Computed values

PET-MAD-S 1.6 (machine-learned potential) run on AlB2-type TaB2 (space group P6/mmm), +3.6% uniaxial strain along [11-20] finished: E_strained − E_unstrained = 14.75 meV per atom, uniaxial stress σ (positive in tension) = 14.12 GPa
HSEsol run on krypton (space group P63/mmc, No. 194), under 4 GPa pressure finished: electron effective mass m* = 0.37 m_e; vs experiment: Kr (solid, Fm-3m) at ambient pressure: electron mass = 0.5 m_e (from Wannier series of methyl iodide impurity, impurity absorption spectra)
PET-OMAD-S (machine-learned potential) run on Pb2S4SnZn (space group Pm, No. 6), under 8 GPa pressure finished: mean atomic volume = 22 A^3/atom
r²SCAN run on orthorhombic barium metasilicate, -2.4% equibiaxial strain in (100) finished: lattice constant a = 4.657 Å, b lattice parameter = 5.482 Å, unit-cell parameter c = 12.18 Å, ρ_calc = 4.560 g/cc, average nearest-neighbour interatomic distance = 1.808 Å, min. Si–1NN distance = 1.595 Å; vs experiment: BaSiO3 (P212121): a = 4.58, b = 5.611, c = 12.431 Å (XRD, on the paper's own axes); unstrained BaSiO3 (P212121): density = 4.4 g/cm³
HSE03 run on As2Co2Y (space group I4/mmm, No. 139) finished: net magnetic moment μ = 0.4 μB per atom
PBEsol run on AsPtYb (space group P-62m, No. 189), under 6 GPa pressure finished: mean atomic volume = 17 A^3/atom
AM05 run on In2MgP2 (space group P63/mmc, No. 194) finished: E_f = -0.3 eV/atom
MACE-MPA-0 (machine-learned potential) run on ordered In2.5Ga0.5Se4 (space group I-4, No. 82) finished: elastic constant C44 = 9.90 GPa, Hill-averaged Poisson ratio = 0.364, aggregate compressional wave velocity VP = 2.946 km s⁻¹, polycrystalline shear wave velocity = 1.363 km s⁻¹, Debye temperature from elastic constants = 150.9 K